Simulation summary

zircon-type TmVO4 (temperature: 300, grain: 20, mass of: Tm, mass: 60.4) was studied in Boltzmann equation in r2SCAN, with Tm's mass set to 60.4, where its mean LTC at 300 K and 20 nm grain size from BTE calculations with the r2SCAN meta-GGA after changing one element's atomic mass equals 5.03 W/m·K. Within Boltzmann equation in r2SCAN, triclinic BiNbO4 is found to have an off-diagonal share of the lattice thermal conductivity at 300 K from r2SCAN Boltzmann transport of 32.81 %, a ratio of maximum to minimum directional lattice thermal conductivity at 300 K from the Boltzmann transport equation with the r2SCAN functional of 1.23, a κ_lat along the lowest-conductivity axis (T = 300 K, BTE, r²SCAN) of 1.68 W/m·K, a mean fractional phonon linewidth at T = 300 K from r²SCAN Boltzmann transport calculations of 4.24 % and an orientationally averaged κ_lat at 300 K from r2SCAN of 1.87 W/m·K. Within r2SCAN+rVV10, chalcopyrite LiGaTe2 (space group I-42d) is found to have a phononic thermal conductivity κph parallel to the crystallographic a axis at 300 K from the BTE at the r2SCAN level of 5.30 W/m·K, a lattice contribution to the thermal conductivity along b at 300 K (Boltzmann transport, r2SCAN meta-GGA) of 5.30 W/m·K, a c-axis lattice thermal conductivity at 300 K from the Boltzmann transport equation with r2SCAN of 7.20 W/m·K, a Λ50 at 300 K (phonon BTE, r2SCAN) of 105.5 nm, a directionally averaged lattice thermal conductivity κl at 300 K for a monoisotopic composition (Peierls–Boltzmann equation, r2SCAN) of 6.11 W/m·K and a four-phonon contribution to the total scattering rate of heat-carrying phonons at 300 K (BTE, r2SCAN) of 19.3 %. Within hybrid DFT (HSE06), buetschliite (K2Ca(CO3)2) is found to have a theoretical energy gap of 6.4 eV. Within DFT (r2SCAN), Cu4MnTe4 (space group I-42m) is found to have a ΔEf of -0.2 eV/atom. Within DFT (r2SCAN), Zr2V2C3 (space group C2/m) is found to have a net magnetic moment μ of 0.0 Bohr magnetons per atom. Measurements on Zr3In (Pm-3m) find a volume of 22.18 Å³/atom (diffraction). Cu3Au-type Zr3In was studied in DFT (r2SCAN), where its cell volume per atom equals 22 Å³/atom. Sc2AsSe (space group Imma) (spin-orbit: if heavy) was studied in isotropic Eliashberg theory in r2SCAN, where its Tc (iso. Eliashberg, r2SCAN, incl. any SOC correction) equals 0.0 K. In experiments on Ti2Pd3 (Cmcm), the volume is 15.33 Å³/atom (diffraction). Ti2Pd3 (space group Cmcm) was studied in DFT (r2SCAN), where its cell volume per atom equals 15 Å³/atom. ordered Mg0.5Zn0.5SiP2 (space group I-4) was studied in time-dependent r2SCAN, where its main EELS peak energy (TDDFT) equals 17.3 eV. Within DFT (r2SCAN), the (100) surface of Cs2SiB4O9 (space group C2) is found to have an E_vac − E_VBM of 5.6 eV. HfNiGe (space group Pnma) was studied in DFT (r2SCAN), where its net magnetic moment μ equals 0.0 Bohr magnetons per atom. Fe2Co2Al7 (space group I4/mmm) was studied in DFT (r2SCAN), where its ΔEf equals -0.3 eV/atom. the Mg2(BO3)F(210) surface (space group Pnma) was studied in DFT (r2SCAN), where its surface energy σ equals 0.8 J m-2. Within Boltzmann equation in r2SCAN, Cu3SbTe4 (space group I-42m) is found to have an off-diagonal share of the lattice thermal conductivity at 300 K from r2SCAN Boltzmann transport of 1.58 % and a mean fractional phonon linewidth at T = 300 K from r²SCAN Boltzmann transport calculations of 1.51 %. TiNb4Mo3 (space group P4/mmm) was studied in DFT (PBEsol), where its bulk resistivity at room temperature equals 16 μΩ cm. Within DFT (r2SCAN), the MgTi4N5(310) surface (space group I4/m) is found to have a surface energy σ of 1.4 J m-2. Within DFT (r2SCAN), Y4GeSe3 (space group I4/mmm) is found to have a ΔEf of -1.9 eV/atom. The (10-13) surface of BaCu2GeS4 (space group P3121) was studied in DFT (r2SCAN) (remark: may be polar), where its surface energy σ equals 0.6 J m-2. Within r2SCAN+rVV10, Ag2CdSiS4 (space group Pmn21) is found to have a cell volume per atom of 22 Å³/atom. Within DFT (r2SCAN), NaSc2S3 (space group C2/m) is found to have a ΔEf of -2.0 eV/atom. the Sc2SbO(111) surface (space group Pmmn) was studied in DFT (r2SCAN), where its surface energy σ equals 0.9 J m-2. Within DFT (r2SCAN), the NdPd2Sn2(103) surface (space group P4/nmm) is found to have a WF of 4.1 eV. Within hybrid DFT (HSE06), BiInTe (space group Pbam) is found to have a theoretical direct band gap of 0.77 eV. DyZr3Ir2 (space group Fd-3m) was studied in DFT (r2SCAN), where its cell volume per atom equals 21 Å³/atom. As measured, Pd1.5Te2 (alloy) has a band gap of 0 eV (a metal, no gap). Within DFT (r2SCAN), Pd3Te4 (space group C2/m) is found to have a theoretical energy gap of 0.0 eV. Na3Cd2Cl7 (space group Cmc21) was studied in DFT (r2SCAN), where its net magnetic moment μ equals 0.0 Bohr magnetons per atom. Within DFT (r2SCAN), CdAlSbTe (space group R3m) is found to have a maximum directional lattice thermal conductivity at 300 K from the Boltzmann transport equation with r2SCAN of 9.76 W/m·K and a κL(isotopically pure)/κL(natural) − 1 (r2SCAN, 300 K) of 2.1 %. Within DFT (r2SCAN), BaPd2Sb2 (space group P4/nmm) is found to have a ΔEf of -0.9 eV/atom. Within r2SCAN+rVV10, MgHg3S4 (space group I-42m) (temperature: 300) is found to have a maximum directional lattice thermal conductivity at 300 K from the Boltzmann transport equation with r2SCAN of 0.46 W/m·K, a directionally averaged lattice thermal conductivity κl at 300 K for a monoisotopic composition (Peierls–Boltzmann equation, r2SCAN) of 0.43 W/m·K, a four-phonon contribution to the total scattering rate of heat-carrying phonons at 300 K (BTE, r2SCAN) of 53.6 %, a Λ50 at 300 K (phonon BTE, r2SCAN) of 3.0 nm, a phononic thermal conductivity κph parallel to the crystallographic a axis at 300 K from the BTE at the r2SCAN level of 0.46 W/m·K and a lattice contribution to the thermal conductivity along b at 300 K (Boltzmann transport, r2SCAN meta-GGA) of 0.46 W/m·K. Within r2SCAN+U, Ca2MnTiO6 (space group P21/c) is found to have an αV/3 (r2SCAN+U, full QHA, 300 K) of 9.3 ×10⁻⁶ K⁻¹ and a fraction of the positive contribution to thermal expansion canceled by modes with negative Grüneisen parameters at 300 K (r2SCAN+U) of 0.00 %. Within phonons alone in r2SCAN, at 300 K, CoPdAs4 (space group P21/c) is found to have an electron MFP at 300 K from r²SCAN of 3.3 nm.